Computed values

r²SCAN predicts that Li<sub>2</sub>Hf<sub>3</sub>ZrN<sub>6</sub> (space group #8) (remark: doubtful) has a hole mass (harmonic mean over directions) of 0.784 m_e. HISS+SOC predicts that RbKBi<sub>2</sub>O<sub>4</sub>(100) (space group #5) (6.5 Å film) (remark: doubtful: it includes the strain energy of another functional's geometry) has a surface energy of 0.36 J/m2. r²SCAN predicts that a Ga<sub>Au</sub> center in BaCa<sub>2</sub>Au<sub>2</sub> (space group #139) (1 in 10) has a substitution energy of 0.91 eV. LDA gives Ag substituting for Cu (7-fold site) in SrCuBi (space group R3m) (1 in 8) (remark: doubtful: it includes the strain energy of another functional's geometry) a substitution energy of -0.10 eV. HSE gives a Zr<sub>Hf</sub> center (site 1 of 2) in CaHf<sub>3</sub>N<sub>4</sub> (space group #194) (16.7% Zr) a density of states within about 0.4 eV of the Fermi level of 0.192 states/eV per atom. r2SCAN+rVV10 gives a V<sub>Pd</sub><sup>0</sup> center (site 2 of 5) in MnPd<sub>12</sub>Au<sub>3</sub> (space group #123) (32-atom cell) a density of states within about 0.4 eV of the Fermi level of 1.041 states/eV per atom, a spin polarisation near the Fermi level of -10.57 % and a largest spin moment on one atom of 4.271 μB. r²SCAN predicts that Sc<sub>2</sub>AsTe(11-20) (space group #194) (7.8 Å film) has a surface energy of 1.09 J/m2. GGA-PBEsol predicts that CrWCN(11-20) (space group #156) (7.0 Å film) has a density of states within about 0.2 eV of the Fermi level of 0.476 states/eV per atom. r²SCAN gives the (001) surface of TaPt8 (space group I4/mmm) (3.9 Å film) a theoretical band gap of 0.00 eV. GGA-PBEsol predicts that a Bi<sub>Hf</sub> center in beta-HfMo<sub>2</sub>O<sub>8</sub> (1 in 4) has a substitution energy of 8.11 eV. v2-sregTM gives a V<sub>Sr</sub><sup>0</sup> center in SrMg<sub>9</sub>Y<sub>2</sub> (space group #166) (48-atom cell) a density of states within about 0.4 eV of the Fermi level of 0.842 states/eV per atom. TM gives a Te<sub>Cl</sub><sup>0</sup> center in SbTeCl (space group #156) (27-atom cell) (remark: doubtful: the moment doesn't fit the electron count, so bands are partly filled on this k-mesh) a net spin moment of the cell of 0.764 μB and a largest spin moment on one atom of 0.168 μB. MACE-MPA-0 (machine-learned potential) gives CsNaMgO<sub>2</sub> (space group #15) a bulk modulus of 44 GPa. HSE predicts that Sc<sub>7</sub>Ge<sub>2</sub>Te<sub>2</sub>(010) (space group #44) (20.6 Å film) has a density of states within about 0.2 eV of the Fermi level of 0.601 states/eV per atom. r²SCAN predicts that Ag<sub>4</sub>Zn (space group #12) has an energy of formation of -0.01 eV/atom. PBEsol+D3 gives GaGeO<sub>3</sub> (space group #162) a theoretical widest gap near the Fermi level of 2.328 eV and a theoretical gap between filled and empty levels of 2.328 eV. MS-B86bl predicts that Mg<sub>2</sub>La<sub>3</sub>In (space group #123) has a density of states within about 0.2 eV of the Fermi level of 1.169 states/eV per atom. r²SCAN predicts that a Pd<sub>Cu</sub> center in Ba<sub>3</sub>Sc<sub>2</sub>Cu<sub>2</sub>O<sub>5</sub>S<sub>2</sub> (space group #139) (1 in 4) (remark: doubtful: the moment doesn't fit the electron count, so bands are partly filled on this k-mesh) has a theoretical widest gap near the Fermi level of 2.014 eV and a theoretical gap between filled and empty levels of 0.000 eV. Experiment gives undoped Ba3Sc2Cu2O5S2 (I4/mmm) a band gap of 3.27 eV (powder, diffuse reflectance). vdW-DF2 gives TaRu<sub>2</sub>Fe(110) (space group #225) (4.3 Å film) a work function of 4.83 eV. LDA gives Mg<sub>2</sub>MnSe<sub>3</sub>(100) (space group #44) (4.2 Å film) (remark: not the ground state) a net moment of 0.83 μB/atom. r2SCAN+SOC gives the (101) surface of RhPt4Al5 (space group P4/m) (8.5 Å film) a work function of 4.52 eV. r²SCAN gives ZnCu<sub>2</sub>Ag<sub>12</sub> (space group #71) an energy of formation of 0.04 eV/atom. GGA-PBEsol predicts that a Zr<sub>Te</sub><sup>0</sup> center (next to 4 Zr) in a sheet of ZrTe<sub>3</sub> (32-atom cell) (remark: doubtful) has a work function of 4.93 eV. r²SCAN gives a C<sub>N</sub> center in Sc<sub>4</sub>Ge<sub>2</sub>N (space group #139) (1 in 5) a lattice constant a of 4.260 Å, a lattice constant c of 14.20 Å, a mean distance from the doped site to its 6 nearest neighbours of 2.205 Å and a change in volume per atom of 0.779 %.